Computed values

With r²SCAN, we obtain for zirconium indium carbide (Zr₂InC) (R3m) a cell volume per atom of 18.4 A^3/atom. With r²SCAN, we obtain for rubidium gold indium bromide (Rb₂AuInBr₄) (P2/m) an effective mass of electrons of 1.35 mₑ. With LDA, we obtain for AlBP₂ (Cm) a cell volume per atom of 15.4 A^3/atom. Calculations on ZnSiO₃ (C2/m) with rigid-ion Morse (force field) (remark: doubtful: it relaxed to a cell whose proportions differ from the given one's by over 8%) yield a lowest optical phonon frequency at Γ (imaginary shown as negative) of 101.2 1/cm. Calculations on LiK2AlCl6 (Fm-3m) with LDA yield a cell volume per atom of 21.3 A^3/atom. Calculations on silver iron selenide (AgFeSe₂) (I4̄2d) (on the lattice of AgFeS2) with r²SCAN yield a lowest optical phonon frequency at Γ (imaginary shown as negative) of -42.59 1/cm. With SCAN, we obtain for calcium platinum boride (CaPt₃B₂) (P6/mmm) a density of electronic states g(E) within roughly 0.2 eV on either side of the Fermi level of 0.249 states/eV per atom. In the lab, PbTe0.5Se0.5 (alloy, Fm-3m) shows a thermal conductivity of 0.88 W/(m K) (295 K, less the electrons' part). With PBEsol, we obtain for Pb2SeTe (R-3m) (remark: doubtful) a lattice thermal conductivity in the c direction at 300 K of 1.661 W/mK.